Simulation summary

wurtzite indium monoarsenide (space group P6₃mc, hexagonal) (-4.5% equibiaxial strain in (0001)) was studied in revPBE, where its ΔE vs. the undeformed cell equals 44.35 meV atom⁻¹ and its average in-plane stress (tensile positive) equals -5.392 GPa. Within DFT-PBE, Ag₂MnSn (space group Fm-3m, cubic) is found to have a calculated energy gap of 0.00 eV. Within SevenNet-0 (machine-learned potential), ZnPbAl (space group P4mm, tetragonal) (remark: without LO-TO splitting) is found to have an ω_max(Γ) of 204 1/cm. cubic perovskite BaCrO₃ was studied in DFT-PBE (remark: not the ground state), where its ΔH_f equals -2.30 eV atom⁻¹. pyrite-type CdS₂ (space group Pa-3, cubic) (uniaxially strained by +3% along [111], zero transverse strain) was studied in HSE06@PBE, where its calculated minimum direct band gap equals 2.349 eV. HfNbV2O8 (space group C2/m) was studied in DFT-PBE, where its ΔH_f equals -2.70 eV atom⁻¹. Within SevenNet-l3i5 (machine-learned potential), La2RuScO6 (space group Fm-3m) (remark: without LO-TO splitting) is found to have an ω_max(Γ) of 805 1/cm. KNaI₂ (space group R-3m, rhombohedral) (+1.5% equibiaxial strain in (0001)) was studied in DFT-PBEsol, where its lowest ω_opt(Γ) (< 0 if imaginary) equals 51.12 1/cm. CdZn2S2Te (space group P3m1) (-1% biaxial strain in the (11-20) plane) was studied in DFT-PBEsol, where its strain perpendicular to the (11-20) plane equals 1.033 %. sodium metabismuthate (NaBiO₃) (space group C2/m, monoclinic) was studied in DFT-PBEsol (remark: doubtful), where its total (electronic + ionic) dielectric constant equals 9.3. Within DFT-PBE, GeSi₃O₈ (space group Cmmm, orthorhombic) (+3% biaxial strain parallel to (001), zero out-of-plane strain) is found to have a CBM effective mass of 0.37 m0. Within PBE+D3(BJ), AuVO₂ (space group R-3m, rhombohedral) (spins antiparallel between neighbouring (0001) planes) is found to have a D_calc of 8.676 g/cc and an average nearest-neighbour interatomic distance of 2.147 Å. CaMg₂As₂ (space group P-3m1, trigonal) was studied in DFT-PBEsol, where its calculated minimum direct band gap equals 1.449 eV. NbZr₃O₈ (space group R-3m, rhombohedral) (pressurized to 2.5 GPa) was studied in DFT-PBE (remark: doubtful: the average over energy may be far from the value at the Fermi level itself, and can even change the other way), where its DOS within ~0.4 eV of E_F equals 0.318 states/eV per atom. Within MACE-MPA-0 (machine-learned potential), LiC (space group Immm, orthorhombic) (+4.5% equibiaxial strain in (001)) is found to have a volume per atom of 12.3 Å3/atom. As measured, unstrained LiC (Immm) has a volume of 11.99 Å³/atom (diffraction). Within WC, cubic strontium titanium oxide (pressurized to 7.5 GPa) (remark: doubtful) is found to have a hole effective mass (harmonic mean over directions) of 1.149 m0. YSc₂Al₂N₅ (space group Cm, monoclinic) was studied in DFT-PBE, where its volume per atom equals 11.1 Å3/atom. Rb₂TaNbO₆ (space group Pmm2, orthorhombic) (pressurized to 20 GPa) was studied in DFT-PBEsol, where its CBM effective mass equals 0.36 m0. Within PET-OMat-S (machine-learned potential), Ge4S3Se (space group Cmmm) is found to have a Hill shear modulus of 34.25 GPa, an isotropic Young's modulus in the Voigt–Reuss–Hill (VRH) scheme of 86.36 GPa, a Poisson's ratio ν_H in the Hill approximation of 0.261, a speed of sound (longitudinal, polycrystalline) of 4.770 km s⁻¹, a transverse sound velocity v_t of the polycrystalline aggregate of 2.714 km s⁻¹ and a Θ_D (elastic) of 326.7 K. Li2MnO2 (space group P-3m1) (+1.5% uniaxial strain along [0001], other dimensions held) was studied in SCAN, where its largest on-site spin moment equals 4.515 μB. TaW₃ (space group Fm-3m, cubic) was studied in DFT-PBEsol, where its DOS within ~0.2 eV of E_F equals 0.388 states/eV per atom and its Fermi velocity averaged over the Fermi surface equals 7.772 10⁵ m/s. Cs₂YAgCl₆ (space group Fm-3m, cubic) was studied in HSE06@PBE, where its calculated energy gap equals 5.48 eV. InGa3N3Sb (space group P3m1) (-2% biaxial strain in the (0001) plane) was studied in rev-vdW-DF2, where its length of lattice vector a equals 3.139 Å, its c-axis lattice parameter equals 14.48 Å, its D_calc equals 6.555 g/cc, its average nearest-neighbour interatomic distance equals 2.069 Å, its minimum first-shell coordination distance d_min of In equals 2.237 Å and its maximum distance from In to its first-shell neighbors equals 2.237 Å. Within PBE0@PBE, 2H-carborundum (+1% biaxial strain parallel to (0001), zero out-of-plane strain) is found to have a calculated energy gap of 3.97 eV. When unstrained SiC (2H, P63mc) is measured, the band gap is 3.33 eV (indirect, exciton gap). Within PET-OMat-S+D3(BJ) (machine-learned potential), InGa₂As₃ (space group P3m1, trigonal) is found to have a volume per atom of 24.8 Å3/atom. Within DFT-r2SCAN, AgBiS2 (space group R-3m) (+2.4% uniaxial strain along [11-20]) is found to have a calculated energy gap of 0.52 eV. In experiments on unstrained AgBiS2 (phase not stated), the band gap is 0.9 eV (reflectivity). AgCuSn₂ (space group P-6m2, hexagonal) was studied in DFT-PBE, where its ΔH_f equals 0.01 eV atom⁻¹. GaAl₅P₆ (space group Cm, monoclinic) (+1% equibiaxial strain in (100)) was studied in DFT-PBEsol, where its hole effective mass (harmonic mean over directions) equals 0.338 m0, its ΔE vs. the undeformed cell equals 1.565 meV atom⁻¹ and its average in-plane stress (tensile positive) equals 1.241 GPa. Pb₆SnSe₇ (space group I4/mmm, tetragonal) was studied in DFT-HSE06, where its calculated minimum direct band gap equals 0.539 eV. Within GW (G₀W₀@PBE), LiF (space group Fm-3m) (at 10 GPa) is found to have a calculated minimum direct band gap of 14.99 eV. In experiments on LiF (NaCl structure, Fm-3m) at ambient pressure, the band gap is 13.6 eV. Within DFT-PBEsol, BaSrHf2O6 (space group Pmm2) is found to have a calculated minimum direct band gap of 3.555 eV. Sn₂CGe (space group R3m, rhombohedral) (+1.5% equibiaxial strain in (0001)) was studied in MACE-MPA-0 (machine-learned potential), where its volume per atom equals 22.6 Å3/atom.